First-principles data

Calculations on Y3Ga5O12 (Ia-3d) with DFT-PBEsol yield a shear modulus (isotropic average) of 84.3 GPa, an orientation-averaged Young's modulus of 217 GPa, a polycrystalline Poisson's ratio ν of 0.287, an elastic modulus C11 of 274 GPa, an elastic modulus C12 of 117 GPa and an elastic modulus C13 of 117 GPa. Experimentally, Y3Ga5O12 (Ia-3d) has a shear modulus of 92 GPa (garnet, single crystal, average from measured elastic constants, Brillouin scattering), a Young's modulus of 235 GPa (garnet, single crystal, average from measured elastic constants, Brillouin scattering), a Poisson's ratio of 0.28 (garnet, single crystal, average from measured elastic constants, Brillouin scattering), a C11 of 287 GPa (single crystal) and a C12 of 117.3 GPa (ultrasonic velocities).

With B3LYP, we obtain for CuSe3Br (Pmna, no. 53) a calculated direct band gap of 2.75 eV.

With LAK, we obtain for NaInSe2 (R-3m) an E_f of -0.99 eV atom⁻¹.

With DFT-r2SCAN, we obtain for CdCl2-type CoCl2 (R-3m) an E_f of -1.02 eV atom⁻¹. In the lab, CoCl2 (R-3m) shows a formation enthalpy of -313 kJ/mol (CdCl2 type).